Compound, Symmetry, lab value, Theory, Volume [Å³ per atom]
stannite Ag2CdGeSe4, I-42m, -, r²SCAN, 26
C2H6S2, "P2_1/c, #14", -, r²SCAN+D4, 12
K2B12H12, Fm-3, volume = 11.55 Å³/atom (diffraction), r²SCAN, 11
Hf3Ni2Si3, "Cmcm, #63", volume = 15.35 Å³/atom (diffraction), r²SCAN, 15
BaAu, "Pnma, #62", volume = 32.83 Å³/atom (diffraction), r²SCAN, 33
Sr2BeN2, "I4/mmm, #139", -, r²SCAN, 17
MnZnGe, "F-43m, #216", -, r²SCAN, 17
Nd3TcO7, "Amm2, #38", -, r²SCAN, 14